DFT results

Li$_{2}$CuO$_{2}$ (Immm, orthorhombic), (010) facet, t$_{film}$ = 5.5 Å | GGA-PBEsol | DOS near E$_{F}$ (about ±0.2 eV) 0.680 states/eV per atom
Ga2Al4P2SbAs3 (P1) | GGA-PBEsol (remark: doubtful) | CBM effective mass 0.33 m_0
C (R$\bar{3}$m, rhombohedral), 2D slab, 3 layers thick | rVV10 | work function Φ 4.34 eV [experiment: C (graphene, P63/mmc): work function = 4.6 eV (monolayer)]
AlBSb2 (P-4m2), Si substituting for B, 1 in 8 | SCAN (remark: doubtful: it includes the strain energy of another functional's geometry) | substitution energy -0.26 eV